Computed values

crystal  symmetry  system  theory  result  measured
Ba6Mo5O20(AsO4)  P-1  -  r2SCAN  computed band-gap energy 0.70 eV  -
Ba2Nb7O10  I4/mmm  -  r2SCAN  γ (most stable face and termination) 0.62 J/m2; electron work function for the energetically most favorable surface orientation and termination 1.09 eV  -
Mg31Zn8RuO40  Cmmm  -  r2SCAN  E_f -2.62 eV/atom  -
lithium nitridotungstate (Li6WN4)  P42/nmc  -  r2SCAN  E_f -0.91 eV/atom  -
Cd2Sb3I  C2/c  -  r2SCAN+rVV10  K0 31 GPa  -
Al2CO  I-42d  (102) surface  r2SCAN  surface formation energy 2.18 J/m2  -
NaNi2CoO4  P21/m  -  r2SCAN+U+rVV10  K0 180 GPa  -
SrLa3Si4  Imm2  -  r2SCAN+rVV10  largest site-resolved magnetic moment 0.16 Bohr magnetons; magnetic polarization J 0.00 T; magnitude of the spin polarisation of the Fermi-level density of states 0.00 %; lowest energy among non-FM spin configurations, referenced to FM -7 meV per magnetic atom  -
WB2O6  P21212  -  r2SCAN+U+rVV10  K0 44 GPa  -
dhcp lanthanum  P63/mmc  -  r2SCAN  shear modulus 12 GPa; tensile modulus 31 GPa  shear modulus = 14.9 GPa (dhcp), Young's modulus = 37.5 GPa (hcp)
Sc2GeSe  P63/mmc  (10-12) surface  r2SCAN  work function φ 3.11 eV  -
Ir2TaO6  P42/mnm  -  r2SCAN  net magnetic moment μ 0.10 μB per atom  -
9R-silicon carbide  R3m  -  G₀W₀@r2SCAN  computed min. direct gap (G0W0, incl. SOC) 4.78 eV; computed G₀W₀+SOC gap difference Eg(direct) − Eg(fundamental) 1.27 eV  -
Nb4Pt4In3Ga  P-43m  -  evGW0 from r2SCAN  smallest direct gap from eigenvalue self-consistent GW0 0.90 eV  -
Mn4AlB5  Cmcm  -  r2SCAN  V/N 8.8 Å^3/atom  -
sinhalite (MgAlO(BO3))  -  -  r2SCAN  V/N 8.9 Å^3/atom  volume = 8.66 Å³/atom (diffraction)
Sc2InS4  Fd-3m  (111) surface  r2SCAN  surface formation energy 0.45 J/m2  -
Ba2ZnGaAsO3  P21/c  -  an optimally tuned hybrid (PBE-based)  tuned amount of Fock exchange in the short range 26.2 %; Wannier spread Ω of the orbital used for tuning 3.21 Å²  -
LiMg4SbTe3  R3m  -  HSE06  computed smallest direct gap 2.54 eV; computed electronic band gap Eg with SOC included 2.32 eV  -
MoIrPt7  Fmm2  (010) slab  LDA  surface formation energy 2.16 J/m2  -
Sb3Te2S2  C2/m  -  r2SCAN+rVV10  E_f -0.10 eV/atom  -
ordered MgTe0.5S0.5  Pnma  (010) slab  r2SCAN  surface formation energy 0.36 J/m2  -
BiO(AsO4)  C2/c  -  r2SCAN+rVV10  shear modulus 27 GPa; tensile modulus 71 GPa  -
MgNiIr5CdB2  P2/m  -  HSE06  V/N 13.1 Å^3/atom  -